compound & space group & observed & functional & least direct gap by evGW0 [eV] \\
\hline
ScInS3 & Cmc21 & - & evGW0 from r2SCAN & 3.49 \\
thortveitite-type In2Ge2O7 & C2/m & band gap 4.43 eV & evGW0 from r2SCAN & 4.80 \\
BeCdSi2As4 & I-4 & - & evGW0 from r2SCAN & 2.10 \\
LiAlS2 & I-42d & - & evGW0 from r2SCAN & 5.82 \\
ZnHfN2 & P3m1 & - & evGW0 from r2SCAN & 3.84 \\
Ba2SrIn2O6 & I4/mmm & - & evGW0 from r2SCAN & 3.50 \\
Mg4Te3Se & Pmm2 & - & evGW0 from r2SCAN & 3.98 \\
MgBeSi2P4 & I-4 & - & evGW0 from r2SCAN & 2.32 \\
ordered PbSe0.5S0.5 & R-3m & PbSe0.5S0.5 (alloy, Fm-3m): band gap 0.33 eV (300 K) & evGW0 from r2SCAN & 0.87 \\
Sr2SiS4 & P21/m & band gap 4.35 eV (monoclinic P21/m, powder, diffuse reflectance) & evGW0 from r2SCAN & 5.16 \\
BiGeTe3 & P-31m & - & evGW0 from r2SCAN & 0.96 \\
InAsS4 & I-4 & - & evGW0 from r2SCAN & 3.89 \\
KMgCl3 & Pnma & - & evGW0 from r2SCAN & 8.65 \\
C6O3N6 & P63/m & - & evGW0 from r2SCAN & 5.45 \\
LaP3O9 & C2221 & - & evGW0 from r2SCAN & 9.44 \\
ordered Hf0.5Zr0.5O2 & P-4m2 & - & evGW0 from r2SCAN & 6.72 \\
Sc2Ti2O7 & C2/m & - & evGW0 from r2SCAN & 6.58 \\
anatase-type ZrO2 & I41/amd & ZrO2 (monoclinic, P21/c): smallest direct gap 5.3 eV (electron energy loss spectroscopy) & evGW0 from r2SCAN & 6.67 \\
NaGe2N3 & Cmc21 & - & evGW0 from r2SCAN & 4.83 \\